Calculations on LaYSn₂Sb₂O₁₂ in P31m, #157 (+1.5% biaxial strain in the (0001) plane) with AM05 yield a computed VBM–CBM gap of 1.84 eV.
Calculations on In2Ga2AlSb5 in I-4m2 with DFT-PBEsol (remark: doubtful: it relaxed to a cell whose proportions differ from the given one's by over 8%) yield a computed VBM–CBM gap of 0.03 eV.
Calculations on Fe₂Ga₂Se₅ in P3̄m1, #164 (on the lattice of Fe2Ga2S5) with r2SCAN+rVV10 (remark: doubtful: the run may have ended in a false, metastable or unconverged electronic or spin state) yield a computed VBM–CBM gap of 0.00 eV.
With DFT-HSE06, we obtain for Cu3Au-type Pt₃Sn (+5.4% shear strain between [110] and [001]) a computed VBM–CBM gap of 0.00 eV.
With DFT-PBEsol, we obtain for RbMgInTe₂ in Cmme, #67 (on the lattice of RbMgAuTe2) a computed VBM–CBM gap of 0.00 eV.
Calculations on Ti₈AgPdZn₂ in I4/mmm, #139 (+0.5% uniaxial strain along [001]) with HISS yield a computed VBM–CBM gap of 0.00 eV.
With DFT-r2SCAN, we obtain for AuCu₂GaS₄ in Ama2, #40 a computed VBM–CBM gap of 0.00 eV.
With PBEsol+DMFT, we obtain for FeSeO in P2₁/c, #14 (-1.2% biaxial strain in the (100) plane) a computed VBM–CBM gap of 0.51 eV.
Calculations on BaLiBi in P6₃/mmc, #194 with DFT-HSE06 yield a computed VBM–CBM gap of 1.14 eV.
With PBEsol+D3, we obtain for LaBiIn₂O₆ in Pmn2₁, #31 (+1% biaxial strain in the (010) plane) a computed VBM–CBM gap of 2.72 eV.
With PBEsol+D3(BJ), we obtain for orthorhombic silver aluminium oxide a computed VBM–CBM gap of 0.71 eV. In the lab, it shows a band gap of 2.95 eV (powder).
Calculations on TiMo2Mn in F-43m with DFT-HSE06 yield a computed VBM–CBM gap of 0.00 eV.
Calculations on PtNiSi₂ in Pm, #6 (+1.6% biaxial strain in the (001) plane) with DFT-r2SCAN yield a computed VBM–CBM gap of 0.00 eV.
Calculations on Pd2Au3AgIn3 in P-62m (at 2.5 GPa) with DFT-PBEsol yield a computed VBM–CBM gap of 0.00 eV.
Calculations on Pb₄CaO₅ in I4/m, #87 with DFT-HSE06 yield a computed VBM–CBM gap of 1.40 eV.
With DFT-HSE06, we obtain for HgPbF₆ in P3̄, #147 a computed VBM–CBM gap of 0.00 eV.